Simulation summary

Q: What does PBEsol give for Zn4Se3Te (P3m1)?
A: The lowest optical phonon at the zone centre (negative if imaginary) is 36.46 cm⁻¹.

Task: estimate the GFN1-xTB (tight binding) result for rock-salt PbTe (Fm-3m) (-2.4% uniaxial strain along [001]) (remark: without LO-TO splitting).
Answer: top optical phonon 69 cm-1
Experiment gives unstrained PbTe (Fm-3m) a highest zone-centre phonon of 31.69 cm⁻¹ (300 K, zone-centre TO phonon).

Q: What does LDA give for rock-salt rubidium hydride (-3% biaxial strain parallel to (001), zero out-of-plane strain)?
A: The calculated smallest direct gap is 2.423 eV.
Experimentally, unstrained RbH (Fm-3m) has a band gap of 4.91 eV (powder, optical transmission).

Q: What does PBEsol give for Zn5Ga (P-6m2) (uniaxially strained by -3% along [1-100])?
A: The uniaxial stress, positive in tension is -2.457 GPa.